formula, space group, system, theory, remark, volume [Å^3/atom], experiment
Pt2ZnGe2, P-3m1, at 4 GPa, HSE03, -, 16.4, -
C34H54Te2, P-1, -, rVV10, doubtful: the cell isn't fully relaxed, 8.4, -
SbO2IF8, P2_1/c, under an applied pressure of 8 GPa, PET-MAD-S 1.6+D3(BJ) (machine-learned potential), -, 11.1, SbO2IF8 (P21/c) at ambient pressure: volume = 14.60 Å³/atom (diffraction)
Sc2Sb2Se3Te3, Pm, under an applied pressure of 2 GPa, HSE06+D3, -, 26.5, -
Pb3STeSe, C2/m, +2.4% biaxial strain in the (100) plane, r2SCAN+rVV10, -, 30.2, -
Mn2Ga3, P4/m, spins ferromagnetic, r²SCAN, doubtful, 14.3, -
Ti3RuZn2, P4/mmm, -, GGA-PBEsol, -, 14.6, -
BAlN2, Pca2_1, biaxially strained by +3% in the (001) plane, PET-OMAD-S (machine-learned potential), -, 8.1, -
TiHf2S5Se, Cm, -, r2SCAN+D3(BJ), -, 21.7, -
ZrMoN2, P4/mmm, -, GGA-PBEsol, -, 10.8, -
Ir4Mn, C2/m, under an applied pressure of 4 GPa, r²SCAN, -, 13.9, -
Cd2Al3GaSe8, C2, -, PET-MAD-S 1.6 (machine-learned potential), -, 26.1, -